Computed values

According to GGA-PBE, cubic barium chloride has a unit-cell parameter a of 7.393 Å. In the lab, it shows a = 7.34 Å (fluorite).
According to MACE-MPA-0+D3(BJ) (machine-learned potential), a 2D slab of NbOBrI (C2, No. 5) (2 layers) has a cleavage energy Ecl of 0.26 J m⁻².
At the GGA-PBEsol level, the (0001) surface of LiFe6Ge4 (R-3m) (6.4 Å film) shows a density of states N(E) averaged over approximately EF ± 0.2 eV of 0.739 states/eV per atom, a spin polarization ratio near the Fermi energy of -32.81 % and a maximum site-projected spin moment of 1.950 Bohr magnetons.
According to GGA-PBEsol, a neutral vacancy on the Ru sublattice (V(Ru)) in ThRu2Ge2 (I4/mmm, No. 139) (25-atom cell) has a density of states N(E) averaged over approximately EF ± 0.4 eV of 0.551 states/eV per atom.
At the PET-OMAD-S+D3(BJ) (machine-learned potential) level, CsPbBr2Cl (P4/mmm) shows a cell volume per atom of 37.3 Å^3/atom.
At the LDA level, Sn2Si4C5Ge (P3m1) shows a density of states N(E) averaged over approximately EF ± 0.4 eV of 0.123 states/eV per atom.
At the LDA level, the (11-20) surface of FeMnSSe (R3m) (7.0 Å film) (remark: doubtful: it includes the strain energy of another functional's geometry) shows an E_surf of 0.76 J m⁻².
According to PBE+D3, a neutral vacancy on the N sublattice (V(N)) (site 8 of 8) in SiGe5N8 (Pm, No. 6) (28-atom cell) (remark: doubtful) has a net μ_spin per cell of 0.497 Bohr magnetons and a maximum site-projected spin moment of 0.249 Bohr magnetons.
At the r2SCAN+SOC level, Cr3Fe3Ir2 (P-6m2, No. 187) shows a density of states N(E) averaged over approximately EF ± 0.4 eV of 0.958 states/eV per atom.
At the PET-OMat-S (machine-learned potential) level, copper indium oxide (P3m1, No. 156) shows a cell volume per atom of 14.4 Å^3/atom. Measurements on CuInO2 (R-3m) find a volume of 13.60 Å³/atom (diffraction).
At the GGA-PBE level, the (11-20) surface of LaYO3 (P3m1) (7.6 Å film) shows an E_surf of 0.99 J m⁻².
At the revPBE level, the (10-10) surface of NiAs-type CrTe (P63/mmc) (14.0 Å film) (remark: doubtful: it includes the strain energy of another functional's geometry) shows an E_surf of 0.25 J m⁻².
At the GGA-PBE level, the (11-20) surface of wurtzite ZnS (P63mc) (7.6 Å film) (remark: doubtful: it includes the strain energy of another functional's geometry) shows an E_surf of 0.46 J m⁻².
According to r²SCAN, the (11-20) surface of rhombohedral lanthanum cobaltite (10.8 Å film) has a computed lowest direct bandgap of 0.313 eV. In experiments on bulk LaCoO3 (perovskite, R-3c), the band gap is 0.8 eV (approximate value).
At the r²SCAN level, the (110) surface of CrTi3ZrN5 (I4mm, No. 107) (4.3 Å film) (remark: doubtful: the result may owe much to the strain of another method's geometry) shows a net magnetic moment μ of 0.27 μB per atom.
At the r2SCAN+SOC level, Zn6Se2STe3 (P31m, No. 157) shows a cell volume per atom of 25.1 Å^3/atom.
According to GGA-PBE, TiCo6Ge6 (P6/mmm, No. 191) has a ΔHf of -0.28 eV atom⁻¹.
According to GGA-PBEsol, Cd substituting for Al (site 2 of 2) in Ga2AlAs3 (P3m1) (1 in 6) has a unit-cell parameter a of 4.038 Å, a length of lattice vector c of 19.73 Å, an average distance from the impurity site to the 4 nearest atoms of 2.573 Å and a relative change in volume per atom of 0.897 %.
According to HSE06@PBE, the (11-20) surface of Cd2SeTe (P3m1, No. 156) (4.5 Å film) has an E_vac − E_VBM of 6.24 eV.
According to GGA-PBE, CaPbZrHfO6 (R3m, No. 160) has a cell volume per atom of 14.5 Å^3/atom.
At the GGA-PBEsol level, the (010) surface of TiPtSi (Pnma) (5.7 Å film) shows a workfunction of 4.68 eV.
At the r²SCAN level, a neutral vacancy on the Li sublattice (V(Li)) in rock salt lithium bromide (Fm-3m, No. 225) (54-atom cell) shows an average outward displacement of the defect's nearest neighbors of 0.066 Å and a largest host-atom relaxation distance of 0.078 Å.
At the GGA-PBEsol level, Ge3Si (C2/m) (under +0.8% of biaxial strain in the (100) plane ({111} on the underlying cubic axes)) shows a unit-cell parameter a of 7.951 Å, a b-axis length of 8.013 Å and a length of lattice vector c of 6.870 Å.
At the rev-vdW-DF2 level, a neutral vacancy on the C sublattice (V(C)) (site 3 of 3) in NaLiC2 (C2, No. 5) (24-atom cell, from the pure elements) (remark: doubtful: it includes the strain energy of another functional's geometry) shows a formation enthalpy of 3.54 eV.